Simulation summary

Compound	Symmetry	Case	lab value	Functional	Result
BiYAg2Te4	P2/m	on the lattice of Na2YBiTe4	-	HSE	calculated lowest direct band-gap energy E_dir 1.182 eV
ordered Cd0.8Mg0.2S0.6Te0.4	R3m	-	-	HISS+SOC	calculated lowest direct band-gap energy E_dir 0.851 eV; harmonic average of the effective mass of holes over crystal directions 0.277 m0
SnK2Br4	C2/m	-	-	GW (G0W0 from PBEsol)	calculated lowest direct band-gap energy E_dir 4.001 eV
Li4CuBr5	R3m	-	-	B3PW91	calculated lowest direct band-gap energy E_dir 3.635 eV
Ge3Si	P-4m2	at 2 GPa	-	M06-SX	calculated lowest direct band-gap energy E_dir 1.177 eV
chalcopyrite CuBS2	-	+1.5% biaxial strain in the (100) plane	CuBS2 (I-42d): optical gap = 3.61 eV (at an unstated temperature, by diffuse reflectance, on a powder)	HSE	calculated lowest direct band-gap energy E_dir 2.899 eV
rhombohedral Bi2Se3	-	-1.5% uniaxial strain along [0001]	unstrained Bi2Se3 (R-3m): band gap = 0.29 eV	HSE06+D3(BJ)	calculated lowest direct band-gap energy E_dir 0.494 eV
Zn5In2S8	I-4m2	-	Zn5In2S8 (P3m1): band gap = 2.88 eV (powder, diffuse reflectance)	HSE	calculated lowest direct band-gap energy E_dir 2.658 eV
GaSr2O3H	I4mm	-	-	HSE	calculated lowest direct band-gap energy E_dir 4.599 eV
TeSbI	P3m1	-	-	HSE06+D3(BJ)	calculated lowest direct band-gap energy E_dir 1.255 eV
MgSiO3 ilmenite	-	-0.75% uniaxial strain along [1-100]	unstrained MgSiO3 (enstatite, Pbca): band gap = 8.8 eV (300 K, normal-incidence specular reflectance)	HSE	calculated lowest direct band-gap energy E_dir 8.319 eV
AlB2N3	Imm2	-1% biaxial strain in the (010) plane	-	DD-RSH-CAM	calculated lowest direct band-gap energy E_dir 5.555 eV